Calculated properties

Within GGA-PBEsol, Cl substituting for Te (Cl_Te) in Li5GaN2Te (space group P4/mmm, #123) (1/4 substitution) is found to have a lattice parameter a of 4.305 Å, a unit-cell edge length c of 7.389 Å, a mean dopant-site bond length (CN = 12) of 2.862 Å and an atomic volume change ΔΩ/Ω0 of -1.439 %.
The (110) surface of IrO2 (space group Pa-3, #205) (6.9-Å-thick slab) was studied in r²SCAN, where its work function equals 5.32 eV.
Within B3LYP, the (11-20) surface of InN (9.0-Å-thick slab) is found to have a calculated E_gap of 1.43 eV. Experiment gives bulk InN (P63mc) a band gap of 0.71 eV (10 K).
Within GGA-PBE, BiSb (space group R3m, #160) is found to have a mean atomic volume of 34.4 Å^3/atom.
Within PW91, Tl3AsSe2S (space group Cm, #8) (remark: doubtful: it includes the strain energy of another functional's geometry) is found to have an energy of mixing ΔE_mix (reference states: Tl3AsSe3 and Tl3AsS3, both in space group R3m) of 1.377 meV/atom.
The (010) surface of Ag2CuAl (space group Cm) (4.4 Å film) was studied in LDA, where its work function equals 4.27 eV.
Within GGA-PBE, SrPbZrTiO6 (space group I-4, #82) is found to have an E_f of -2.78 eV per atom.
B substituting for P (B_P) in pyrite-type SiP2 (1/16 substitution) was studied in GGA-PBEsol, where its lattice parameter a equals 5.658 Å, its mean dopant-site bond length (CN = 4) equals 2.082 Å and its atomic volume change ΔΩ/Ω0 equals -1.825 %.
Within PBE0@PBE, the (010) surface of Ga2AlN3 (space group Immm, #71) (8.3-Å-thick slab) is found to have an IP of 5.64 eV.
The (100) surface of BaIn4 (space group I4/mmm, #139) (9.9-Å-thick slab) was studied in r²SCAN, where its mean density of states in a window of roughly ±0.2 eV centred on EF equals 0.481 states/eV per atom.
Within LDA, the (110) surface of zinc-blende Si0.5Ge0.5 (space group F-43m, #216) (H-capped slab of thickness 9.8 Å) is found to have an electron affinity of 3.65 eV.
Within r²SCAN, Sb substituting for Sn in half-Heusler ScAuSn (space group F-43m) (1 in 8) is found to have a calculated widest DOS gap near the Fermi level EF of 0.231 eV and a calculated gap between the highest occupied and lowest unoccupied levels of 0.000 eV.
Within GGA-PBE, the (001) surface of RuPdSi2 (space group P21) (9.4 Å film) is found to have a work function of 4.80 eV.
Within GGA-PBEsol, the (100) surface of Ni2GaSb (space group Pmn21, #31) (5.5-Å-thick slab) is found to have a work function of 4.75 eV.
Mn3CuC (space group R-3m, #166) was studied in GGA-PBEsol, where its mean atomic volume equals 10.8 Å^3/atom.
Within WC, the (110) surface of Fe2CoNi (space group P4/mmm, #123) (6.1-Å-thick slab) is found to have a work function of 4.77 eV.
The (11-20) surface of Mg4CdSe5 (space group R3m) (4.3 Å film) was studied in AM05 (remark: doubtful: it includes the strain energy of another functional's geometry), where its E_surf equals 0.39 J/m^2.
Within GGA-PBEsol, Sn substituting for In (Sn_In) (site 2 of 2) in ordered In0.75Ga0.25P (space group Amm2, #38) (1/12 substitution) is found to have a calculated widest DOS gap near the Fermi level EF of 0.508 eV and a calculated gap between the highest occupied and lowest unoccupied levels of 0.000 eV. Experimentally, In0.75Ga0.25P (P63mc) has a band gap of 1.6 eV (nanostructure, 10 K, photoluminescence assigned to band-to-band emission).
Sn substituting for Ga (Sn_Ga) in LuGaAl2O6 (space group R3, #146) (1/4 substitution) was studied in GGA-PBE, where its lattice parameter a equals 5.103 Å, its unit-cell edge length c equals 13.99 Å, its mean dopant-site bond length (CN = 6) equals 2.252 Å and its atomic volume change ΔΩ/Ω0 equals 3.078 %.
NaBiO2 (space group C2/c, #15) was studied in r²SCAN (remark: doubtful: it includes the strain energy of another functional's geometry), where its E_f equals -1.52 eV per atom.
Within r²SCAN, a neutral Al antisite on the Ga site (Al_Ga) in ordered Nb3Al0.5Ga0.5 (space group Pm-3, #200) (32 atoms per supercell) is found to have a mean density of states in a window of roughly ±0.4 eV centred on EF of 1.179 states/eV per atom.
ordered Mg0.5Cd0.5Cl2 (space group C2/m, #12) was studied in LDA, where its hole eff. mass (directional harmonic avg.) equals 1.396 m0.
Within GGA-PBE, I substituting for S (I_S) in a sheet of TiS2 (1/24 substitution) is found to have a substitution energy of 0.12 eV.
Within GGA-PBEsol, Sb substituting for Si in Ti2SiGe (space group Pmma) (25% Sb) is found to have a mean density of states in a window of roughly ±0.4 eV centred on EF of 0.745 states/eV per atom.
A neutral interstitial B atom (B_i) in Hf2TiCN2 (space group Imm2, #44) (30-atom cell, μi = μi(pure element)) was studied in GGA-PBE, where its formation enthalpy equals 3.78 eV.
The (100) surface of Co3Pd (space group Imm2, #44) (6.4-Å-thick slab) was studied in GGA-PBE, where its magnetic moment equals 1.47 Bohr magnetons per atom.
The (100) surface of Zn3O2S (space group Imm2, #44) (5.2-Å-thick slab) was studied in GGA-PBE, where its electron affinity equals 4.13 eV.
Within r²SCAN+rVV10, Na2SrV4O12 (space group P4/nbm) (remark: doubtful: it includes the strain energy of another functional's geometry) is found to have an E_f of -2.68 eV per atom.
A neutral Al vacancy (site 1 of 3) in Ga3Al3PSb5 (space group P3m1) (36-atom cell) was studied in LDA (remark: doubtful), where its total spin moment per cell equals 0.218 Bohr magnetons and its largest on-site spin moment equals 0.014 Bohr magnetons.
Within vdW-DF-cx, NbMoSi3C5 (space group Cm, #8) (remark: doubtful: it includes the strain energy of another functional's geometry) is found to have an E_f of 0.25 eV per atom.
Within PBE+D3(BJ), a sheet of MoSeTe (space group P-3m1, #164) (1-layer) (remark: doubtful) is found to have a CBM effective mass of 0.61 m0.
Within HSE06@PBE, the (11-20) surface of hexagonal Y2O3 (space group P-3m1, #164) (3.7-Å-thick slab) is found to have an IP of 5.82 eV.